DFT-PBEsol gives the W-Fe compound W3Fe5 (space group P4/mmm, #123) (at 1.5 GPa) (remark: without LO-TO splitting) a top optical phonon of 279 cm-1.

hybrid DFT (HSE06) predicts that the Pd-Ni-Ga compound PdNiGa (space group P4/nmm, #129) (remark: without LO-TO splitting) has a top optical phonon of 281 cm-1.

rVV10 gives MnS2 (manganese sulfide) (space group R-3m, #166) (+3.6% biaxial strain in the (0001) plane) (remark: without LO-TO splitting) a top optical phonon of 316 cm-1. Experiment gives unstrained MnS2 (pyrite, Pa-3) a highest zone-centre phonon of 480 cm⁻¹ (powder, Raman scattering in diamond anvil cell).

DFT (r2SCAN) predicts that Gd3ScO (gadolinium scandium oxide) (space group Pm-3m, #221) (remark: not the ground state; without LO-TO splitting) has a top optical phonon of 264 cm-1.

MACE-MPA-0 (machine-learned potential) predicts that Ti4NiGaC2 (titanium nickel gallium carbide) (space group P-6m2, #187) (remark: without LO-TO splitting) has a top optical phonon of 486 cm-1.

PET-OMat-S (machine-learned potential) gives NaGeP (space group P63mc, #186) (remark: without LO-TO splitting) a top optical phonon of 368 cm-1.

r2SCAN+D3(BJ) predicts that TiNbSe4 (titanium niobium selenide) (space group P2/m, #10) (+2% biaxial strain in the (001) plane, other dimensions held) (remark: without LO-TO splitting) has a top optical phonon of 303 cm-1.

DFT (r2SCAN) predicts that AlGaNP (space group P1, #1) (+1.5% uniaxial strain along [100]) (remark: without LO-TO splitting) has a top optical phonon of 672 cm-1.

HSE06+D3 gives NO2 (space group Im-3, #204) (at 4 GPa) (remark: without LO-TO splitting) a top optical phonon of 1956 cm-1. Experimentally, NO2 (Im-3) at ambient pressure has a highest zone-centre phonon of 1724 cm⁻¹ (Raman).

PET-OMAD-S (machine-learned potential) predicts that Ga4BP4Sb (space group R3m, #160) (at 9 GPa) (remark: without LO-TO splitting) has a top optical phonon of 595 cm-1.

PET-MAD-S 1.6+D3(BJ) (machine-learned potential) predicts that NaLi2Zr3Rh3Sn3 (space group Imm2, #44) (at 6 GPa) (remark: without LO-TO splitting) has a top optical phonon of 395 cm-1.

DFT-PBEsol predicts that the Ag-Ga compound Ag3Ga2 (space group P-3m1, #164) (remark: without LO-TO splitting) has a top optical phonon of 186 cm-1.